First-principles data

According to DFT-PBEsol, NaCa3Zn2 [P4mm] (on the lattice of SrCa3Zn2) (remark: without LO-TO splitting) has a top zone-centre optical mode of 160 cm-1.
At the MACE-MPA-0+D3(BJ) (machine-learned potential) level, ordered YAl0.5In0.5O3 [P21/c] (remark: without LO-TO splitting) shows a top zone-centre optical mode of 650 cm-1.
At the DFT-PBEsol level, CoNbTi4 [P4/mmm] (+2.25% shear strain between [001] and [100]) (remark: without LO-TO splitting) shows a top zone-centre optical mode of 303 cm-1.
According to HSEsol, AlAuZr [P63/mmc] (+1.5% uniaxial strain along [11-20]) (remark: without LO-TO splitting) has a top zone-centre optical mode of 340 cm-1.
According to BEEF-vdW, CdI2-type SiS2 [P-3m1] (+1% uniaxial strain along [11-20]) (remark: without LO-TO splitting) has a top zone-centre optical mode of 559 cm-1. In the lab, unstrained SiS2 (bulk chain structure of edge-sharing tetrahedra, Ibam) shows a highest zone-centre phonon of 630 cm⁻¹ (Raman).
At the DFT (r2SCAN) level, ScYGe2O7 [C2] (remark: without LO-TO splitting) shows a top zone-centre optical mode of 914 cm-1.
At the HSE06+D3(BJ) level, H2AlCl5 [P1] (remark: doubtful: the cells may differ in a second way, such as a distortion that only some of them made, so their differences needn't come from the stated change; without LO-TO splitting) shows a top zone-centre optical mode of 2856 cm-1.
According to DFT-PBEsol, AuNiTaTi [P4mm] (remark: without LO-TO splitting) has a top zone-centre optical mode of 266 cm-1.